DFT results

| crystal | symmetry | system | functional | calculated E_g [eV] | measured |
|---|---|---|---|---|---|
| CdCs2Ge3Se8 | P2_12_12_1 | - | r2SCAN+rVV10 | 1.83 | band gap 2.49 eV (orthorhombic) |
| Pb2NbO2(SeO3)2Cl | P21 | on the r2SCAN structure | TASK | 3.27 | Pb2NbO2(SeO3)2Cl (monoclinic): band gap 3.67 eV |
| defect chalcopyrite In2HgSe4 | - | based on the r²SCAN-rVV10 crystal structure | DD-RSH-CAM with spin-orbit coupling | 1.61 | band gap 1.45 eV |
| Cu3PS4 | Pmn21 | on the r2SCAN structure | LAK | 1.57 | - |